tetragonal Co₂IrTi (space group P4/mmm, No. 123) was studied in DFT-LDA, where its calculated band gap Eg equals 0.00 eV.
Within hybrid DFT (HSE06), a sheet of ZrVSe2Te2 is found to have a calculated band gap Eg of 0.00 eV.
trigonal CrMoW₂N₄ (space group P3̄m1, No. 164) (under uniaxial strain of -2% in the [0001] direction) was studied in DFT (r2SCAN) (remark: doubtful), where its calculated band gap Eg equals 0.00 eV.
cubic Zr₃N₄ (zirconium(IV) nitride) (space group Fd3̄m, No. 227) was studied in DFT-LDA, where its calculated band gap Eg equals 0.50 eV. In the lab, Zr3N4 (phase not stated) shows a band gap of 2.2 eV (approximate value).
Within DFT (r2SCAN), wurtzite gallium nitride (space group P6₃mc, No. 186) (under uniaxial strain of +1.5% in the [112̄0] direction, other dimensions fixed) is found to have a calculated band gap Eg of 2.23 eV. When unstrained GaN (P63mc) is measured, the band gap is 3.36 eV (bulk).
trigonal BaSb₂O₆ (barium antimonate) (space group P3̄1m, No. 162) ((0001)-plane biaxial strain: -1.2%) was studied in PBE0, where its calculated band gap Eg equals 5.46 eV.
Within hybrid DFT (HSE06), InGa2P2As (space group I-4m2) is found to have a calculated band gap Eg of 1.40 eV.
Within PW91, rock-salt aluminum nitride (pressure: 1.5 GPa) is found to have a calculated band gap Eg of 4.47 eV. In the lab, AlN (wurtzite, P63mc) at ambient pressure shows a band gap of 6.2 eV (298 K).
Within hybrid DFT (HSE06), gamma-copper(I) iodide is found to have a calculated band gap Eg of 2.56 eV. When it is measured, the band gap is 2.95 eV (298 K).
Within hybrid DFT (HSE06), cubic ZnTe (zinc telluride) (space group F4̄3m, No. 216) is found to have a calculated band gap Eg of 2.04 eV. As measured, it has a band gap of 2.28 eV (298 K).
R-phase bismuth ferrite (pressure: 4 GPa) was studied in PBEsol+U, where its calculated band gap Eg equals 2.40 eV.
rhombohedral AlIn₂ScO₆ (space group R3, No. 146) (pressure: 5 GPa) was studied in hybrid DFT (HSE06), where its calculated band gap Eg equals 4.72 eV.
Within DFT-LDA, trigonal AlGaNP (space group P3m1, No. 156) ((0001)-plane biaxial strain: +1%) is found to have a calculated band gap Eg of 0.00 eV.
Within DFT (PBE), galena (lead sulfide) (space group Fm3̄m, No. 225) (relaxed from the rocksalt structure) is found to have a calculated band gap Eg of 0.47 eV. Experimentally, PbS (Fm-3m) has a band gap of 0.41 eV (powder, diffuse reflectance).
trigonal GaInCu₂O₄ (space group P3̄m1, No. 164) was studied in GW (G0W0@PBE), where its calculated band gap Eg equals 1.63 eV.
Within DFT (PBEsol), rhombohedral CdNaO₂ (space group R3̄m, No. 166) is found to have a calculated band gap Eg of 0.00 eV.
Within r²SCAN+D3(BJ), Cd8S7Se (space group P3m1) is found to have a calculated band gap Eg of 1.25 eV.
Within hybrid DFT (HSE06), PbGeMo2Te6 (space group R3) is found to have a calculated band gap Eg of 0.00 eV.
InSc2AlO6 (space group R3) (+1.5% biaxial strain in the (0001) plane) was studied in hybrid DFT (HSE06), where its calculated band gap Eg equals 5.20 eV.
cubic Zn₃Li₂Te₄ (space group P4̄3m, No. 215) ((111)-plane biaxial strain: +1.6%) was studied in DFT (PBEsol), where its calculated band gap Eg equals 1.19 eV.
ZnCdTe2 (space group P-4m2) (+3.6% biaxial strain in the (001) plane) was studied in GW (G0W0@PBE), where its calculated band gap Eg equals 1.69 eV.
Within DFT (PBEsol), an isolated sheet of AuBr (gold(I) bromide) is found to have a calculated band gap Eg of 0.30 eV.
MgO (space group Fm-3m) (+1.6% biaxial strain in the (001) plane) was studied in DFT (PBEsol), where its calculated band gap Eg equals 4.41 eV. Measurements on unstrained MgO (Fm-3m) find a band gap of 7.8 eV.
cubic SrH₂ (strontium hydride) (space group Fm3̄m, No. 225) was studied in hybrid DFT (HSE06), where its calculated band gap Eg equals 1.76 eV.